Calculated properties

iron cobalt oxide FeCoO4 (Imm2) by PBEsol => volume 9 Å³/atom
radium strontium oxide RaSrO4 (C2/m), pressure: 12 GPa by M11 => calculated band gap 9.6 eV
Co-Pt-Ni compound Co4PtNi (P-6m2) by r2SCAN+rVV10 (remark: doubtful: it includes the strain energy of another functional's geometry) => formation energy 0.0 eV/atom
Ta2TiSiC4 (P3m1), P3m1 configuration, 30% heteroatomic pairs by MACE-MPA-0 (machine-learned potential) => shear modulus (Hill average) 61.12 GPa, Young's modulus (Hill average) 164.1 GPa, elastic constant C11 268.1 GPa, elastic constant C12 128.2 GPa, elastic constant C13 124.9 GPa, elastic constant C33 265.8 GPa
Y2S2Se (R-3m) by r2SCAN+D3(BJ) => hole mass (harmonic mean over directions) 1.104 m_e, shear modulus (Hill average) 17.07 GPa, Young's modulus (Hill average) 43.86 GPa, elastic constant C11 101.5 GPa, elastic constant C12 30.18 GPa
Ga4Se3S (P63mc), -2.4% uniaxial strain along [1-100] by r2SCAN+D3(BJ) => lattice constant a 3.651 Å, density 4.859 g/cm³, mean distance to the nearest neighbour 2.405 Å, shortest distance from Se to its first shell of neighbours 2.425 Å, longest distance from Se to its first shell of neighbours 2.440 Å, mean transverse strain 0.510 %
rock-salt yttrium nitride, (111) in-plane biaxial strain of -1.5%, no out-of-plane cell relaxation by evGW0@r2SCAN => calculated smallest direct gap 1.217 eV [experimental value: unstrained YN (Fm-3m): smallest direct gap 1.45 eV (powder, optical absorption edge)]
C4H5NO3 (P212121), pressure: 4 GPa by r2SCAN+rVV10 (remark: doubtful) => electron effective mass 4.58 m_e
zirconium molybdenum germanide Zr2MoGe6 (C222) by PET-OMat-S (machine-learned potential) => bulk modulus 124 GPa
InAl5As4P2 (P3m1) by PBEsol => volume 23 Å³/atom
Cu-Ni-Sn compound CuNiSn (P-62m) by PBEsol => volume 15 Å³/atom
Sc-Ir-Co compound Sc2IrCo (P4/mmm) by WC => density of states within about 0.2 eV of the Fermi level 0.366 states/eV per atom, mean Fermi velocity 4.986 10⁵ m/s, spin polarisation near the Fermi level 41.14 %, largest spin moment on one atom 0.453 μB
Sc-Cu-Cd compound ScCu4Cd (F-43m) by r2SCAN-L => density of states within about 0.2 eV of the Fermi level 0.496 states/eV per atom
bismuth tin telluride Bi4SnTe4 (C2/m) by PET-OMAD-S (machine-learned potential) => shear modulus (Hill average) 12.92 GPa, Young's modulus (Hill average) 32.63 GPa, Poisson's ratio (Hill average) 0.262, longitudinal speed of sound in a polycrystal 2.231 km/s, transverse speed of sound in a polycrystal 1.266 km/s, elastic Debye temperature 130.0 K
Cu-Al compound Cu3Al5 (C2/m), pressure: 4 GPa by r2SCAN => volume 13 Å³/atom
In-Al compound InAl2 (P-3m1) by rSCAN (remark: doubtful: it includes the strain energy of another functional's geometry) => formation energy 0.2 eV/atom
Ge4H8N2S2 (C2/c) by r2SCAN+rVV10+SOC => formation energy 0.1 eV/atom
Ir-Pt compound Ir3Pt5 (P4/mmm) by r2SCAN (remark: doubtful) => density of states within about 0.2 eV of the Fermi level 1.553 states/eV per atom
silver indium selenide (R-3m) by LDA => elastic Debye temperature 233.1 K [experimental value: AgInSe2 (chalcopyrite, I-42d): Debye temperature 138 K (single crystal)]
zirconium disilicide (P6422), fixed TaSi2 cell by PBEsol => elastic constant C33 569.9 GPa, elastic constant C44 87.22 GPa, Poisson's ratio (Hill average) 0.269, longitudinal speed of sound in a polycrystal 8.336 km/s, transverse speed of sound in a polycrystal 4.685 km/s, elastic Debye temperature 638.4 K [experimental value: unstrained ZrSi2 (Cmcm): Poisson's ratio 0.22, Debye temperature 678 K]
AgHgPS4 (I-4) by BEEF-vdW => electron effective mass 0.26 m_e
Y3C2 (R-3m), at 0.5 GPa by PET-OMAD-S (machine-learned potential) => volume 20 Å³/atom
cesium palladium oxide Cs2PdO2 (Immm) by SevenNet-l3i5+D3(BJ) (machine-learned potential) => bulk modulus 58 GPa
SrBi2SnO6 (R3), -1.6% biaxial strain in the (10-10) plane by r2SCAN => electron effective mass 1.01 m_e